Calculated properties

SrSiSb (R3) was studied in PET-OMAD-S (machine-learned potential) (remark: without LO-TO splitting), where its highest zone-center phonon equals 399 cm⁻¹.
Within GGA-PBEsol, hydrophilite (calcium chloride) (remark: without LO-TO splitting) is found to have a highest zone-center phonon of 246 cm⁻¹.
Within GGA-PBEsol, trigonal InGaAs2 (P3m1, trigonal) (remark: without LO-TO splitting) is found to have a highest zone-center phonon of 249 cm⁻¹.
L10 CuNi ([100] axis strained uniaxially by +3%) was studied in GGA-PBEsol (remark: without LO-TO splitting), where its highest zone-center phonon equals 289 cm⁻¹.
Al3P2As (P3m1) was studied in WC (remark: without LO-TO splitting), where its highest zone-center phonon equals 434 cm⁻¹.
marcasite-type ruthenium ditelluride (Pnnm, orthorhombic) ([100] axis strained uniaxially by +2.4%) was studied in PET-MAD-S 1.6 (machine-learned potential) (remark: without LO-TO splitting), where its highest zone-center phonon equals 219 cm⁻¹. In the lab, unstrained RuTe2 (Pa-3) shows a highest zone-centre phonon of 247 cm⁻¹ (single crystal, 80 K, far-infrared reflectance peak).
monoclinic In2AlPSb2 (Cm, monoclinic) was studied in PET-OMAD-S (machine-learned potential) (remark: without LO-TO splitting), where its highest zone-center phonon equals 380 cm⁻¹.
orthorhombic SrHf7 (Pmm2, orthorhombic) was studied in SevenNet-0 (machine-learned potential) (remark: doubtful: it relaxed to a cell whose proportions differ from the given one's by over 8%; without LO-TO splitting), where its highest zone-center phonon equals 137 cm⁻¹.
tetragonal ScInAl2N4 (I-4, tetragonal) ((001) in-plane biaxial strain of -1%) was studied in GGA-PBE (remark: without LO-TO splitting), where its highest zone-center phonon equals 667 cm⁻¹.
Within MACE-MPA-0 (machine-learned potential), hcp nickel (P63/mmc, hexagonal) ([1-100] axis strained uniaxially by -1.6%) (remark: without LO-TO splitting) is found to have a highest zone-center phonon of 285 cm⁻¹.
Within MACE-MPA-0+D3(BJ) (machine-learned potential), HfGeO4 (P-4m2) (remark: without LO-TO splitting) is found to have a highest zone-center phonon of 723 cm⁻¹.
orthorhombic Fe4TeSO12 (Cmmm, orthorhombic) was studied in PET-OMat-S (machine-learned potential) (remark: without LO-TO splitting), where its highest zone-center phonon equals 752 cm⁻¹.